Computed values

With HSE06@PBE, we obtain for a two-dimensional (2D) nanosheet of 2H-WTe₂ (2 monolayers) a valence band maximum below the vacuum level of 4.66 eV. With rev-vdW-DF2, we obtain for a two-dimensional (2D) nanosheet of B1 N1 in P6̄m2, no. 187 (3 monolayers) a valence band maximum below the vacuum level of 5.95 eV. With LDA, we obtain for the (0001) surface of beta-Si₃N₄ in P6₃/m, no. 176 (d_slab = 7.3 Å) a valence band maximum below the vacuum level of 6.20 eV. Calculations on a two-dimensional (2D) nanosheet of As2 O3 in Fdd2, no. 43 (2 monolayers) with PBE+D3(BJ) yield a valence band maximum below the vacuum level of 6.05 eV. Calculations on a neutral Se antisite on the S site (site 2 of 3) in a sheet of ordered WS₁.₅Se₀.₅ (cell size N_atoms = 36) with revPBE (remark: doubtful) yield a valence band maximum below the vacuum level of 5.09 eV. With r2SCAN, we obtain for a two-dimensional (2D) nanosheet of ordered AlSe₀.₅S₀.₅ in P3̄m1, no. 164 (1-layer slab) a valence band maximum below the vacuum level of 6.30 eV. Calculations on the (110) surface of stishovite (SiO2) in P42/mnm (14.8 Å film) with HSE06@PBE yield a valence band maximum below the vacuum level of 9.26 eV. Measurements on SiO2 (amorphous) find an ionisation energy of 9.4 eV. With PBEsol, we obtain for the (001) surface of rock salt AgCl (d_slab = 14.0 Å) a valence band maximum below the vacuum level of 5.56 eV. Experimentally, AgCl (Fm-3m) has an ionisation energy of 6 eV (photoemission threshold). With PBE0@PBE, we obtain for the (100) surface of H4 K2 Pt1 in I4/mmm, no. 139 (d_slab = 8.5 Å) a valence band maximum below the vacuum level of 6.38 eV. Calculations on the (001) surface of Ge1 O4 Zr1 in I4₁/a, no. 88 (d_slab = 10.5 Å) with HSE06@PBE yield a valence band maximum below the vacuum level of 8.84 eV. Calculations on the (112̄0) surface of ordered Mg₀.₅Cd₀.₅S in R3̄m, no. 166 (d_slab = 15.2 Å) with r2SCAN yield a valence band maximum below the vacuum level of 5.32 eV. Calculations on a sheet of Sb2Se3 in Pnma (2 layers) with PBE+D3(BJ) yield a valence band maximum below the vacuum level of 4.96 eV. Experiment gives Sb2Se3 (orthorhombic, Pbnm setting, Pnma) an ionisation energy of 5.13 eV ((100) face, XPS valence band edge and secondary electron cut-off). With LDA, we obtain for the (112̄0) surface of ordered Si₀.₅Ge₀.₅ in P3m1, no. 156 (d_slab = 6.0 Å, hydrogen termination) a valence band maximum below the vacuum level of 4.80 eV. With PBE, we obtain for the (010) surface of Al2 Ga1 P3 in Imm2, no. 44 (d_slab = 17.4 Å) a valence band maximum below the vacuum level of 5.46 eV. With HSE06@PBE, we obtain for the (100) surface of ordered Si₁.₅Ge₀.₅C in C2, no. 5 (d_slab = 14.9 Å) a valence band maximum below the vacuum level of 5.48 eV. Calculations on the (11-20) surface of MgCdZn2O4 in P3m1 (8.4 Å film) with PBE yield a valence band maximum below the vacuum level of 5.64 eV.